Experimentally, MgGeN2 (Pna21) has a band gap of 4.28 eV (film, optical transmittance). hybrid DFT (HSE06) predicts that MgGeN2 (magnesium germanium nitride) in R3m has a calculated band gap of 1.47 eV. DFT (r2SCAN) gives In6GaP2As5 in R3m a lattice parameter a of 4.234 Å, a c lattice constant of 72.80 Å, a crystal density of 5.268 g/cm³ and a ⟨dNN⟩ of 2.572 Å. DFT (PBEsol) gives La6BiO12 in R-3 a calculated band gap of 0.00 eV. HSE06+D3 gives alpha-krypton difluoride (at a pressure of 4 GPa) a dilatation ΔV/V of -19.79 %. rVV10 predicts that InGa7Se6S2 in P3m1 (at a pressure of 1.5 GPa) has a min. optical phonon freq. at Γ (imag. as negative) of 16.37 cm⁻¹. rev-vdW-DF2 predicts that Sr3ZnGe3Si2 in P-62m (remark: doubtful: it includes the strain energy of another functional's geometry) has a formation energy per atom of -0.32 eV/atom. rVV10 predicts that CuAg7S4 in Cm has a volume of 19.8 A^3/atom. DFT (LDA) predicts that Rb2MgZnSTe2 in Cm has a directionally averaged hole effective mass (harmonic mean) of 0.479 m_e. PET-OMat-S (machine-learned potential) gives LiSrAs in P4/nmm a second-order elastic constant C44 of 31.05 GPa, a Poisson's ratio (Voigt–Reuss–Hill average) of 0.202, an aggregate compressional wave velocity VP of 4.419 km/s, a shear sound speed (polycrystalline) of 2.700 km/s and a θD from the mean sound velocity of 309.2 K. PBEsol+U gives La2NbVO8 in I-4m2 (remark: doubtful: it includes the strain energy of another functional's geometry) a mixing enthalpy with respect to I41/amd LaVO4 and I41/amd LaNbO4 of 3.268 meV atom⁻¹. In the lab, Ti2Sn (P63/mmc) shows a volume of 17.81 Å³/atom (diffraction). DFT (PBEsol) predicts that Ti2Sn in P-62m has a volume of 18.2 A^3/atom. N12 gives CdZnHg2SeTe3 in Cm a formation energy per atom of -0.28 eV/atom.